With GGA-PBE, we obtain for Ga3AlN4 (P-43m) a calculated band gap of 2.37 eV. In the lab, Al0.25Ga0.75N (alloy) shows an optical gap of 4.2 eV (film, nanostructure, 10 K, approximate absorption edge, waveguide layer in GaN quantum dot heterostructure, photoluminescence excitation).
With GW (G0W0@PBE), we obtain for wurtzite gallium phosphide (P6$_{3}$mc, hexagonal) ([0001] axis strained uniaxially by -0.8%) a calculated band gap of 1.96 eV. Measurements on GaP (P63mc) find a band gap of 2.19 eV (nanostructure, film, 10 K, photoluminescence excitation).
With GGA-PBE, we obtain for Cu1 Ni2 Sn1 (F$\bar{4}$3m, cubic) (at 2 GPa) a volume of 13.4 Å³/atom. When Cu1 Ni2 Sn1 (Fm-3m) at ambient pressure is measured, the volume is 13.05 Å³/atom (diffraction).
With GGA-PBEsol, we obtain for CdZn2O3 (Cm) (+1.5% uniaxial strain along [100]) a longest distance from Zn to its first shell of neighbours of 2.023 Å and a mean transverse strain of -0.536 %.
With GGA-PBEsol, we obtain for Mg5 O6 Zn1 (C2/m, monoclinic) a lattice constant a of 13.01 Å, a lattice constant b of 2.989 Å, a lattice constant c of 5.970 Å, a density of 4.158 g/cm³, a mean distance to the nearest neighbour of 2.103 Å and a β of the conventional cell of 103.3 °.
With MACE-MPA-0 (machine-learned potential), we obtain for antiperovskite Sc$_{3}$AlC a volume of 18.2 Å³/atom.
With GGA-PBEsol, we obtain for ordered In$_{0.5}$Al$_{0.5}$Sb (R3m, rhombohedral) (remark: doubtful: the gap is so narrow that the bands may be crossed or inverted) a calculated band gap of 0.13 eV.
With Stillinger-Weber (force field), we obtain for a sheet of WS$_{2}$ (tungsten disulfide) (biaxial in-plane strain ε = +1.5%) a lowest optical phonon at the zone centre (negative if imaginary) of 276.2 cm⁻¹.
Calculations on SnGeSi4 (Imm2) with GFN1-xTB (tight binding) (remark: without LO-TO splitting) yield a highest zone-center phonon of 459 cm-1.
With GGA-PBEsol, we obtain for PtNiGeSi (Pmc21) (+3% uniaxial strain along [001]) a density of states within about 0.2 eV of the Fermi level of 0.245 states/eV per atom, an energy relative to the unstrained cell of 6.207 meV/atom and a uniaxial stress, positive in tension of 4.394 GPa.
With GGA-PBEsol, we obtain for Ag1 Cu1 Mn2 Sb2 (P$\bar{4}$m2, tetragonal) (-0.75% (001) biaxial strain) a density of states within about 0.2 eV of the Fermi level of 0.537 states/eV per atom, a largest spin moment on one atom of 3.477 μB, an energy relative to the unstrained cell of 0.586 meV/atom and a mean in-plane stress, positive in tension of -0.701 GPa.
Calculations on As2 Ga1 In2 P1 (Cm, monoclinic) (+2% (001) biaxial strain) with GGA-PBEsol yield a longest distance from Ga to its first shell of neighbours of 2.506 Å and a strain normal to the (001) plane of -1.679 %.
Calculations on O4 Pb1 Ti1 (Cmmm, orthorhombic) (+2.4% (001) biaxial strain) with PW91 yield a calculated band gap of 0.77 eV.
With GGA-PBEsol, we obtain for ordered Cs$_{0.5}$K$_{0.5}$Br$_{0.5}$I$_{0.5}$ (P4mm, tetragonal) (-1% (100) biaxial strain) a lowest optical phonon at the zone centre (negative if imaginary) of 22.66 cm⁻¹, a mean electronic relative permittivity of 2.747 and a long-wavelength refractive index (mean over directions) of 1.657.
Calculations on Ga1 Lu1 O3 (R3c, rhombohedral) with HSEsol yield a calculated smallest direct gap of 5.268 eV.
Calculations on C3 Ge4 Si1 (P3m1, trigonal) with r2SCAN meta-GGA yield a volume of 15.5 Å³/atom.
With rVV10, we obtain for ordered W$_{0.5}$Mo$_{0.5}$Te$_{2}$ (P$\bar{6}$m2, hexagonal) an elastic constant C33 of 50.24 GPa, an elastic constant C44 of 16.74 GPa and a Poisson's ratio (Hill average) of 0.222.
With CHGNet 0.3.0 (machine-learned potential), we obtain for Pt2Si (I4/mmm) (+3.6% uniaxial strain along [100]) a lowest optical phonon at the zone centre (negative if imaginary) of 67.22 cm⁻¹.
Calculations on a sheet of VZrS2Se2 with GGA-PBE yield a work function of 5.61 eV.
Calculations on ZrZn (Pm-3m) with DFT-LDA yield a density of states within about 0.2 eV of the Fermi level of 0.292 states/eV per atom and a mean Fermi velocity of 3.315 10⁵ m/s.
Calculations on B6 N5 P1 (P$\bar{6}$m2, hexagonal) with PBE+D3(BJ) yield a lattice constant a of 2.651 Å, a lattice constant c of 20.02 Å, a density of 2.260 g/cm³ and a mean distance to the nearest neighbour of 1.531 Å.
Calculations on Ba1 Co2 O7 Sb2 (C2, monoclinic) with PBE+U yield a lattice constant a of 9.806 Å, a lattice constant b of 5.527 Å, a lattice constant c of 8.797 Å and a β of the conventional cell of 111.0 °.
With GGA-PBEsol, we obtain for InAl2P3 (Imm2) a volume of 21.9 Å³/atom.
With vdW-DF2, we obtain for tolbachite (copper(II) chloride) a largest spin moment on one atom of 0.000 μB. In the lab, it shows an ordered moment of 0.5 μB (for Cu, at 2 K, by neutron diffraction, on a powder).
Calculations on Co8 Ta1 Ti2 W1 (R3m, rhombohedral) (+2% (0001) biaxial strain, out-of-plane dimension fixed) with GGA-PBE yield a magnetic moment of 0.26 μB/atom.
With GGA-PBEsol, we obtain for ilmenite-type MnNiO$_{3}$ (R$\bar{3}$, rhombohedral) a largest spin moment on one atom of 2.527 μB. As measured, MnNiO3 (R-3) has an ordered moment of 2.2 μB (for Mn, neutron diffraction).
Calculations on Co3 Ni1 Si8 (I4/mmm, tetragonal) (+2.25% (001) biaxial strain) with GGA-PBEsol yield a lattice constant a of 5.458 Å, a lattice constant c of 10.40 Å, a density of 4.936 g/cm³, a mean distance to the nearest neighbour of 2.319 Å, a shortest distance from Co to its first shell of neighbours of 2.316 Å and a longest distance from Co to its first shell of neighbours of 2.321 Å.
Calculations on Ca1 Mo6 S8 (R$\bar{3}$, rhombohedral) ([0001] axis strained uniaxially by +1.6%) with GFN1-xTB (tight binding) yield a volume of 17.8 Å³/atom.
With GGA-PBE, we obtain for ordered Rb$_{0.6}$Na$_{0.4}$Br (I4/mmm, tetragonal) (at 2 GPa) a calculated band gap of 4.05 eV.
With PET-OMAD-S (machine-learned potential), we obtain for ordered Hf$_{0.5}$Ti$_{0.5}$N (P$\bar{6}$m2, hexagonal) an elastic constant C44 of 119.9 GPa, a Poisson's ratio (Hill average) of 0.246, a longitudinal speed of sound in a polycrystal of 6.573 km/s, a transverse speed of sound in a polycrystal of 3.817 km/s and an elastic Debye temperature of 578.7 K.
Calculations on ordered In$_{0.5}$Al$_{0.5}$N (Pmn2$_{1}$, orthorhombic) (-1.5% (001) biaxial strain) with GGA-PBE yield an electron effective mass of 0.18 m_e.
Calculations on ordered Si$_{3.5}$Ge$_{0.5}$C$_{3}$ (R3m, rhombohedral) (at 6 GPa) with r²SCAN+rVV10 yield a calculated band gap of 0.00 eV.